When NaBS2 (space group R3m, no. 160) is calculated with SCAN (remark: doubtful), the hole effective mass m_h* harmonically averaged over directions is 0.800 m₀.
When Sr3Ru2SnO9 (space group Cmmm, no. 65) ((001) in-plane biaxial strain of +1.5%, no out-of-plane cell relaxation) is calculated with PBE (remark: doubtful), the strain energy is 6.506 meV atom⁻¹.
When Na3RbF4 (space group Pm-3m, no. 221) is calculated with SevenNet-0 (machine-learned potential), the cell volume per atom is 16.4 Å3/atom.
When Li2CaSiO4 (space group P3121) is calculated with PBEsol, the hole effective mass m_h* harmonically averaged over directions is 3.876 m₀.
We ran PBEsol on MgZn (space group P63/mmc, no. 194) and found that its cell parameter a is 5.224 Å, its lattice constant c is 8.864 Å, its density is 4.266 g/cm³, its mean nearest-neighbour (NN) spacing is 2.741 Å, its d_min(Mg–first shell) is 2.706 Å and its d_max from Mg to its first coordination shell is 3.248 Å.
When a sheet of MoS2 (-2.4% biaxial strain in its plane) is calculated with PBE, the CBM depth below vacuum is 4.04 eV.
We ran RPBE on Pb2ZrTiO6 (space group Pmm2, no. 25) ((010) in-plane biaxial strain of +2%, no out-of-plane cell relaxation) (remark: doubtful: it includes the strain energy of another functional's geometry) and found that its strain energy is -6.810 meV atom⁻¹.
We ran r2SCAN on MnP-type PdSn (+2% equibiaxial strain in (100)) and found that its cell volume per atom is 19.8 Å3/atom. Experimentally, unstrained PdSn (Pnma) has a volume of 18.74 Å³/atom (diffraction).
When BaReO3 (space group P63/mmc, no. 194) is calculated with PBEsol, the electronic density of states at the Fermi level N(E_F) is 0.153 states/eV per atom.
We ran rev-vdW-DF2 on Zn3H4O5 (space group P-3m1, no. 164) (remark: doubtful) and found that its lattice constant c is 11.87 Å.
We ran PBE on BaCa2PbS (space group P4/mmm, no. 123) (remark: doubtful) and found that its density of states N(E) averaged over approximately E_F ± 0.2 eV is 0.185 states/eV per atom.
We ran PBE on Ni2InSn (space group Pmm2, no. 25) and found that its cell volume per atom is 17.5 Å3/atom.
We ran PBEsol on Co4GeSi3 (space group R3) (+0.5% biaxial strain in the (0001) plane) and found that its cell volume per atom is 11.0 Å3/atom.
When Zr2Ti2VN5 (space group R-3m) (+1.6% biaxial strain in the (0001) plane) is calculated with PBE, the density of states N(E) averaged over approximately E_F ± 0.2 eV is 0.521 states/eV per atom, the strain energy is 7.874 meV atom⁻¹ and the mean in-plane stress σ_∥ (positive = tensile) is 6.922 GPa.
We ran PBEsol on LaLuAl2O6 (space group Imm2, no. 44) ((100) in-plane biaxial strain of -1.5%, no out-of-plane cell relaxation) and found that its CBM effective mass is 0.79 m₀.
When In2PSb (space group R3m, no. 160) (under 4 GPa pressure) is calculated with optB88-vdW (remark: doubtful), the density of states N(E) averaged over approximately E_F ± 0.2 eV is 0.053 states/eV per atom.
We ran SevenNet-0 (machine-learned potential) on Ta4CN3 (space group Cmmm, no. 65) and found that its formation energy from the elements is -0.89 eV atom⁻¹.
We ran PBEsol on CaMoO3 (space group Cmcm, no. 63) (-3% equibiaxial strain in (001)) and found that its d_max from Ca to its first coordination shell is 2.514 Å and its perpendicular strain ε_⊥ along the (001) normal is 1.371 %.
We ran HSE06@PBE on cassiterite (SnO2) and found that its calculated smallest direct gap is 2.346 eV. When it is measured, the band gap is 3.54 eV (tetragonal, 300 K).
We ran MACE-MPA-0 (machine-learned potential) on Hf2ZrTiO8 (space group C222) and found that its cell volume per atom is 13.8 Å3/atom.
We ran PBEsol on sphalerite (ZnS) and found that its cell volume per atom is 19.2 Å3/atom. In the lab, it shows a volume of 19.78 Å³/atom (diffraction).
We ran GW (G0W0@PBE) on MgF2 (space group P3121) and found that its calculated smallest direct gap is 11.32 eV. In the lab, MgF2 (P42/mnm) shows a band gap of 12.2 eV.
When CaFe2HfO6 (space group R32) is calculated with revTPSS (remark: doubtful: it includes the strain energy of another functional's geometry), the formation energy from the elements is -2.12 eV atom⁻¹.
When ZrGeSi2O8 (space group C2/m, no. 12) (under 4 GPa pressure) is calculated with AM05, the calculated band gap is 2.99 eV.
We ran SevenNet-0 (machine-learned potential) on LaFeGe (space group P-62m, no. 189) and found that its formation energy from the elements is -0.39 eV atom⁻¹.
We ran LDA on a 2D sheet of BiSbTe3 (+3% in-plane biaxial strain) (remark: without LO-TO splitting) and found that its ω_max(Γ) is 160 cm-1.
When Hf3W3Al2C4 (space group P3m1) is calculated with WC, the density of states N(E) averaged over approximately E_F ± 0.4 eV is 0.374 states/eV per atom.
When ZrNiSi2 (space group Pmn21, no. 31) is calculated with PBEsol, the d_max from Ni to its first coordination shell is 2.622 Å.
When Mg6ZnO7 (space group R-3m) (+2% uniaxial strain along [11-20], other dimensions held) is calculated with r2SCAN, the hole effective mass m_h* harmonically averaged over directions is 1.692 m₀, the strain energy is 3.906 meV atom⁻¹ and the uniaxial normal stress (compression negative) is 6.548 GPa.
We ran PBE on MnFePtPd (space group P4mm, no. 99) (remark: not the ground state) and found that its density is 11.62 g/cm³, its mean nearest-neighbour (NN) spacing is 2.661 Å, its cell parameter a is 3.190 Å, its lattice constant c is 5.787 Å and its ⟨d⟩ from the Pd site to its 14 NNs is 2.862 Å.
When Zr4Co7Ge6 (space group Im-3m, no. 229) is calculated with r2SCAN, the density of states N(E) averaged over approximately E_F ± 0.4 eV is 0.462 states/eV per atom.
We ran PET-MAD-S 1.6 (machine-learned potential) on AgInTe2 (space group P4/mmm, no. 123) and found that its cell volume per atom is 27.3 Å3/atom. Experimentally, AgInTe2 (I-42d) has a volume of 33.02 Å³/atom (diffraction).